PBEsol+D3(BJ) gives 3C-SiC a volume of 10.3 Å³ per atom. When it is measured, the volume is 10.35 Å³/atom (diffraction). r2SCAN gives MoW2N3 [P-6m2, No. 187] (biaxially strained by +2% in the (0001) plane) a volume of 10.4 Å³ per atom. PBEsol gives Li2AgHF2 [P-3m1] (-1.5% biaxial strain in the (0001) plane) a volume of 9.7 Å³ per atom. PBEsol predicts that anatase HfO2 (remark: doubtful) has a volume of 13.8 Å³ per atom. Experimentally, HfO2 (P21/c) has a volume of 11.53 Å³/atom (diffraction).